{"compound": "pentasilver orthoperiodate", "space_group": "R-3c", "method": "DFT (PBE)", "ΔEf [eV atom⁻¹]": -0.1}
{"compound": "tetragonal CsAuBr3 perovskite", "space_group": "I4/mmm", "method": "rVV10", "ΔEf [eV atom⁻¹]": -0.9}
{"compound": "lanthanum oxide bromide", "space_group": "P4/nmm", "method": "hybrid DFT (HSE06)", "ΔEf [eV atom⁻¹]": -3.2}
{"compound": "K3Ta2AsS11", "space_group": "Cc", "method": "DFT (PBEsol)", "ΔEf [eV atom⁻¹]": -0.9}
{"compound": "strontium boride", "space_group": "Pm-3m", "method": "DFT (PBEsol)", "ΔEf [eV atom⁻¹]": -0.4, "expt.": "formation enthalpy = -50.4 kcal/mol (298 K)"}
{"compound": "tritantalum pentanitride", "space_group": "Cmcm", "method": "rev-vdW-DF2", "ΔEf [eV atom⁻¹]": -1.2, "expt.": "formation enthalpy = -849.8 kJ/mol (powder, high-temperature oxide melt drop solution calorimetry)"}
{"compound": "D022 niobium trialuminide", "method": "rVV10", "ΔEf [eV atom⁻¹]": -0.4}
{"compound": "cerium tetraboride", "space_group": "P4/mbm", "method": "PET-OMATPES (a learned potential that was trained on r²SCAN), at its own relaxed structure and not DFT's", "ΔEf [eV atom⁻¹]": -0.7}